DFT results

At the r²SCAN level, U₂Nb (P6/mmm, no. 191) (remark: without LO-TO splitting) shows a highest Γ-point phonon frequency of 191 cm^-1. According to r²SCAN, NiAgPt₅ (R3m, no. 160) has an electronic DOS in a window of about ±0.2 eV centered on the Fermi energy of 1.067 states/eV per atom, an electron spin polarization in an energy window around E_F of -5.89 % and a highest spin moment of any atom of 0.989 μ_B. At the Stillinger-Weber (force field) level, Cd₅Zn₂Se₂Te₅ (R3m, no. 160) (+2.4% uniaxial strain along [0001]) shows an energy difference ΔE with respect to the unstrained lattice of 3.666 meV per atom and a uniaxial stress (tension positive) of 1.623 GPa. At the HSE level, BaCuSO (Pmmm) (-1.5% uniaxial strain along [001]) shows a volume of 20.1 Å³ per atom. At the r2SCAN+D3(BJ) level, Y₂S₂Se (R-3m, no. 166) (on the lattice of Bi2S2Se) shows a Voigt–Reuss–Hill shear modulus of 13.82 GPa, a VRH Young's modulus of 35.00 GPa, a single-crystal elastic constant C11 of 95.93 GPa, a single-crystal elastic constant C12 of 26.82 GPa and a single-crystal elastic constant C13 of 5.98 GPa. According to MACE-MPA-0 (machine-learned potential), ZrMnPd₆ (P4/mmm, no. 123) has a bulk modulus of 155 GPa. At the HSE level, LaZnGa (Ima2) shows a computed E_gap of 0.00 eV. According to r²SCAN, Ba₄Zn₂PNAs₂ (Pm, no. 6) (-1.5% biaxial strain in the (001) plane, other dimensions held) (remark: doubtful) has a m_e* of 0.34 m₀. According to r²SCAN, V7Mo2 (C2/m) (at 6 GPa) has a volume of 13.4 Å³ per atom. According to GGA-PBEsol, orthorhombic BaSi₂ (Pnma, no. 62) (+1.2% biaxial strain in the (100) plane) has a hole effective mass (harmonic mean over directions) of 0.465 m₀, an energy difference ΔE with respect to the unstrained lattice of 1.676 meV per atom and a mean in-plane normal stress in the tension-positive convention of 0.803 GPa. At the r2SCAN+D3(BJ)-ATM level, C₅H₄N₂O₂ (P2₁/m, no. 11) shows a computed E_gap of 3.13 eV. According to r²SCAN, Pt₃ZnPbSb (Cm, no. 8) has a crystallographic density D_x of 13.74 g/cm3, a mean nearest-neighbour distance of 2.658 Å, a cell parameter a of 13.93 Å, a unit-cell parameter b of 11.04 Å, a c-axis lattice parameter of 7.169 Å and a ∠(a, c) of the conventional cell of 120.8 degrees. At the HSE level, Zn2GaAl (C2/m) (remark: doubtful: it relaxed to a cell whose proportions differ from the given one's by over 8%; without LO-TO splitting) shows a highest Γ-point phonon frequency of 260 cm^-1. At the HSE level, Ti₂InTe₄ (P2/m, no. 10) shows a volume of 30.8 Å³ per atom. At the r²SCAN level, SiO2 (P1) shows a volume of 17.1 Å³ per atom. As measured, SiO2 (P1) has a volume of 14.74 Å³/atom (diffraction). According to r²SCAN, Zr2NbB4 (Immm) (on the lattice of Ti2NbB4) has a mean nearest-neighbour distance of 2.010 Å and a Zr-site bond length averaged over the 7 nearest neighbours of 2.415 Å. According to non-SCC DFTB+LJ (tight binding), C4H12Si (Pnma) (at 6 GPa) (remark: doubtful) has a hole effective mass (harmonic mean over directions) of 6.871 m₀. At the GGA-PBEsol level, Ti₂MnIr₂PdAl₂ (P-4m2, no. 115) (+2.4% biaxial strain in the (001) plane, other dimensions held) shows a computed E_gap of 0.00 eV. At the optB88-vdW level, anatase (TiO₂) (-1.5% uniaxial strain along [100]) shows a strong-absorption onset (α = 10 μm⁻¹) of 2.870 eV, a reflectance (589 nm) of 24.91 %, a refractive index at 589 nm of 2.992, an extinction coefficient k at 589 nm of 0.000, a refractive index at 193 nm of 2.274 and an extinction coefficient k at 193 nm of 1.282. In experiments on unstrained TiO2 (anatase, I41/amd), the refractive index is 2.55 (powder). According to WC, Rh₄P₄Se₃S (R3, no. 146) has a computed E_gap of 1.20 eV. At the r2SCAN+D3(BJ) level, Hf₂SnS₅Se (P3m1, no. 156) (-1.5% biaxial strain in the (0001) plane) shows a volume of 22.4 Å³ per atom. At the r²SCAN level, WRu₈ (I4/mmm, no. 139) shows an E_form of 0.10 eV atom⁻¹. According to DFT-LDA, NiGa₂S₄ (C2/m, no. 12) (-4.5% biaxial strain in the (001) plane) has a total magnetic moment per atom of 0.00 Bohr magnetons per atom. At the HISS level, Cu3AuSn6 (R-3m) (-3% uniaxial strain along [0001]) shows a volume of 21.3 Å³ per atom.